DFT results

When ZrAgSn [I4/mmm] is calculated with GGA-PBEsol, the mean atomic volume is 20 Å³/atom. We ran r²SCAN on Ba₂MnS₃ [Pnma] (remark: not the ground state) and found that its mh* (harmonic average over directions) is 0.786 m_e and its maximum atom-resolved spin moment is 4.096 Bohr magnetons. Experiment gives it an ordered moment of 3.38 μB (orthorhombic Pnma, single crystal, for Mn, 4 K, single-crystal neutron diffraction). When Cs₂F₂I₄Ti [C2/m] is calculated with r²SCAN, the average first-shell bond length around the I site is 2.798 angstrom. We ran r²SCAN on As₂Ca₃La₃PS₃ [Cm] and found that its calculated bandgap energy is 1.0 eV.